Simulation summary

Calculations on MgZn$_2$CdO$_4$ (space group Pm) with SCAN yield a volume of 13.4 Å³ per atom.
With vdW-DF-cx, we obtain for SnSi$_3$ (space group I$\bar{4}$2d) a volume of 18.8 Å³ per atom.
Calculations on Pb3Cd3SeS2Te3 (space group Cm) with RPBE yield a volume of 29.6 Å³ per atom.
Calculations on awaruite (Ni$_3$Fe) with PBE yield a volume of 11.1 Å³ per atom. Experimentally, Ni3Fe (Pm-3m) has a volume of 11.14 Å³/atom (diffraction).
With PBE, we obtain for FePtSi2 (space group P21) a volume of 12.8 Å³ per atom.
Calculations on CoPt$_2$NiSi$_2$ (space group R3m) with PBE yield a volume of 13.9 Å³ per atom.
Calculations on NiFe (space group P4/mmm) with PBE yield a volume of 11.4 Å³ per atom.
With optB88-vdW, we obtain for K$_4$BiSbO$_5$ (space group Amm2) a volume of 22.0 Å³ per atom.
Calculations on Mo$_2$SeTe$_3$ (space group P2$_1$/m) with rev-vdW-DF2 yield a volume of 24.5 Å³ per atom.
Calculations on MoReS$_4$ (space group Pm) with PBE+D3(BJ) yield a volume of 17.0 Å³ per atom.
With PBEsol, we obtain for Sn$_3$Ge$_3$P$_8$ (space group P$\bar{6}$) a volume of 25.7 Å³ per atom.
Calculations on Mg$_2$Si$_2$As$_3$P (space group C2) with PBEsol yield a volume of 22.6 Å³ per atom.
With PET-OMAD-S (machine-learned potential), we obtain for SnSi$_2$Ge$_3$ (space group Pmn2$_1$) a volume of 23.4 Å³ per atom.
Calculations on silicon (space group Pm$\bar{3}$m) with r2SCAN yield a volume of 16.1 Å³ per atom. As measured, Si (Fd-3m) has a volume of 20.02 Å³/atom (diffraction).
With PBE, we obtain for wurtzite GaP (space group P63mc) a volume of 20.8 Å³ per atom. Experimentally, GaP (F-43m) has a volume of 20.24 Å³/atom (diffraction).
Calculations on cadmium metastannate (space group C2/m) with PBE yield a volume of 14.5 Å³ per atom.
Calculations on hexagonal lanthanum oxide (space group P$\bar{3}$m1) with SevenNet-l3i5 (machine-learned potential) yield a volume of 16.6 Å³ per atom. In experiments on La2O3 (Ia-3), the volume is 18.62 Å³/atom (diffraction).
Calculations on Sc2GaBAl4N8 (space group I-4m2) with PET-OMat-S (machine-learned potential) yield a volume of 11.1 Å³ per atom.
With r2SCAN, we obtain for tungsten (space group Im$\bar{3}$m) a volume of 15.7 Å³ per atom. Experiment gives it a volume of 15.85 Å³/atom (diffraction).
Calculations on Ca$_3$GeN (space group Pm$\bar{3}$m) with PBEsol yield a volume of 21.5 Å³ per atom. When it is measured, the volume is 21.53 Å³/atom (diffraction).
With PET-MAD-S 1.6 (machine-learned potential), we obtain for Cd$_2$Zn$_2$S$_3$Te (space group Pm) a volume of 24.5 Å³ per atom.
With PBEsol, we obtain for Ga6P3Sb2As (space group Pm) a volume of 23.1 Å³ per atom.
With MACE-MPA-0 (machine-learned potential), we obtain for lanthanum niobate (space group I4$_1$/a) a volume of 14.5 Å³ per atom. As measured, LaNbO4 (C2/c) has a volume of 13.85 Å³/atom (diffraction).
With r²SCAN+D3(BJ), we obtain for HfGeZrTiO$_8$ (space group P2) a volume of 12.4 Å³ per atom.
Calculations on Re$_2$SbS$_2$ (space group P2$_1$/m) with MACE-MPA-0 (machine-learned potential) yield a volume of 18.5 Å³ per atom.
Calculations on K$_5$Cl$_3$Br$_2$ (space group C2/m) with PBE yield a volume of 34.1 Å³ per atom.
With PBE, we obtain for niobium (space group Im$\bar{3}$m) a volume of 18.1 Å³ per atom. Experiment gives Nb (Im-3m) a volume of 17.98 Å³/atom (diffraction).
Calculations on In$_2$NAs (space group P3m1) with r2SCAN yield a volume of 21.5 Å³ per atom.
Calculations on Co$_2$ZrSi$_2$ (space group I4/mmm) with PBEsol yield a volume of 13.1 Å³ per atom.
Calculations on AlBN$_2$ (space group Amm2) with rVV10 yield a volume of 11.2 Å³ per atom.
Calculations on CaSrZr$_2$O$_6$ (space group Amm2) with rigid-ion Morse (force field) yield a volume of 14.3 Å³ per atom.
With PBEsol, we obtain for SrSnP (space group P4/nmm) a volume of 27.7 Å³ per atom.